Al(SCN)S in C2/m by r2SCAN+rVV10 → volume 19.4 A^3/atom
TcRe₄ in Cmcm by r2SCAN → magnetization M 0.00 μB per atom
Li2GeF6 in Fm-3m by HSE06 → computed E_gap 8.34 eV
YBr4O(ClO2) in Pc by derived from perturbation theory for the dielectric response (r2SCAN) → birefringence in the layer plane 0.829
Ti₂BiLiO₆ in P1 by r2SCAN → magnetization M 0.00 μB per atom
Zn₂TeO₃Cl₂ in P2₁/c by HSE06 → computed Eg (direct) 5.14 eV, computed band gap including spin-orbit coupling 5.02 eV
Pb₂Cs₂ClF₅ in P4mm by r2SCAN → ρ 5.28 g cm⁻³, E_coh 3.82 eV per atom
SnGe2N4 in Fd-3m by GW (G₀W₀@r2SCAN) → computed E_gap 2.75 eV
NaLiCa2Cl6 in R3 by derived from a switching path (energies and Berry phases in r2SCAN) → Esw,ideal/(P/ε_0) 6.17 %, polar well depth/barrier height ratio 100 %
BiBF₆ in P1 by r2SCAN → formation enthalpy -2.81 eV per atom
Cu₂NaS₂ in P3̄m1 by r2SCAN+rVV10 → formation enthalpy -0.64 eV per atom
Mo₂Si₃ in I4/mmm by r2SCAN+rVV10 → hyperbolic window width ΔE 0.00 eV, CIELAB chroma 6, color coordinate L* 69, CIE a* 6, CIE b* 0.00, plasma energy (minimum over polarisation directions) 4.53 eV
Pd₂BaSi in Pmmn by r2SCAN → volume 22.9 A^3/atom
TaLi₃O₄ in I4/mmm by r2SCAN → volume 8.9 A^3/atom [measured: TaLi3O4 (C2/c): volume 9.43 Å³/atom (293 K, diffraction)]
Mn₂LuLaO₆ in R3 by r2SCAN → volume 11.6 A^3/atom
TlCsO in F4̄3m by r2SCAN+rVV10 → ρ 7.09 g cm⁻³, E_coh 3.04 eV per atom